Simulation summary

We ran DFT-PBEsol on Pd3RuSc4 in P4/mmm (remark: without LO-TO splitting) and found that its top zone-centre optical mode is 315 cm⁻¹.

When a neutral Cd vacancy (site 2 of 3) in Zn3Cd5S7Te in Cm (simulation box of 32 atoms) is calculated with DFT-r2SCAN (remark: doubtful: the moment doesn't fit the electron count, so bands are partly filled on this k-mesh), the total spin magnetic moment of the cell is 1.827 μ_B and the highest spin moment of any atom is 0.356 μ_B.

We ran DFT-r2SCAN on Rb on the Ba site in Ga2Ni3Ba in P-1 (1/4 substitution) (remark: doubtful: the cells may differ in a second way, such as a distortion that only some of them made, so their differences needn't come from the stated change) and found that its unit cell dimension c is 8.084 Å.

When the (11-20) surface of HgAs2 in P-3m1 (7.4 Å film) is calculated with DFT-HSE06 (remark: doubtful: it includes the strain energy of another functional's geometry), the γ_surf is 0.02 J/m2.

When Ge on the C site (site 2 of 3) in NbSi4C5 in I-4m2 (1/25 substitution) is calculated with vdW-DF2, the DOS within ~0.4 eV of EF is 0.303 states/eV per atom.

We ran DFT-r2SCAN on AlCu4WTi2 in P21/m and found that its E_f is -0.03 eV/atom.

We ran DFT-r2SCAN on a neutral Mg vacancy (10-fold site) in Mg6Ba2Ge3 in P31m (simulation box of 33 atoms) and found that its DOS within ~0.4 eV of EF is 0.356 states/eV per atom.

When monoclinic wolframite-type CuWO4 in P2/c is calculated with DFT-HSE06 (remark: not the ground state), the calculated energy gap between occupied and unoccupied states is 3.069 eV and the highest spin moment of any atom is 0.790 μ_B. Experimentally, CuWO4 (triclinic cuproscheelite, P-1) has an ordered moment of 0.67 μB (for Cu).